Computed values

| Crystal | Symmetry | System | experiment | Theory | Remark | Volume [Å³ per atom] |
|---|---|---|---|---|---|---|
| trigonal TiMoGeC3 | P3m1 | - | - | PET-MAD-S 1.6 (machine-learned potential) | - | 12.7 |
| hexagonal VCrIr3Mn3 | P-6m2 | +1% axial strain in the [11-20] direction | - | DFT (r2SCAN) | - | 12.5 |
| trigonal TaMo5 | P-3m1 | - | - | OFR2 | - | 15.8 |
| orthorhombic CuNiO2 | Pmmm | - | - | SevenNet-0 (machine-learned potential) | - | 9.2 |
| cubic ZrN | - | +1.6% isotropic strain within the (110) plane | unstrained ZrN (Fm-3m): volume 11.99 Å³/atom (diffraction) | DFT (LDA) | - | 11.8 |
| ScHfRuCo | F-43m | - | - | SOGGA | - | 15.4 |
| moganite (SiO2) | - | +1.5% isotropic strain within the (100) plane | unstrained SiO2 (C2/c): volume 12.67 Å³/atom (298 K, diffraction) | PET-OMat-S (machine-learned potential) | - | 14.1 |
| rhombohedral ordered Sc0.5Al0.5N | R3m | +2% isotropic strain within the (0001) plane | - | PET-OMAD-S (machine-learned potential) | - | 12.7 |
| rhombohedral Mo2C | R-3m | - | - | r²SCAN+rVV10 | - | 12.3 |
| orthorhombic LaTaN2O | Ima2 | - | - | SevenNet-0 (machine-learned potential) | doubtful | 13.4 |
| RbBr | P63/mmc | - | RbBr (Fm-3m): volume 40.65 Å³/atom (diffraction) | PET-MAD-S 1.6 (machine-learned potential) | - | 41.6 |
| cubic WGe | P2_13 | -4.5% axial strain in the [111] direction | - | DFT (r2SCAN) | - | 15.1 |
| Ca2MgNP | P4/mmm | - | - | PET-OMAD-S (machine-learned potential) | - | 18.3 |
| cubic IrAgCuAl | F-43m | - | - | hybrid DFT (HSE06) | - | 14.0 |
| PtRh2Al4 | Cmmm | - | - | rev-vdW-DF2 | - | 15.0 |
| tetragonal Mg3BN3 | P4/mmm | +3% isotropic strain within the (001) plane | unstrained Mg3BN3 (P63/mmc): volume 12.46 Å³/atom (diffraction) | TPSS | - | 11.3 |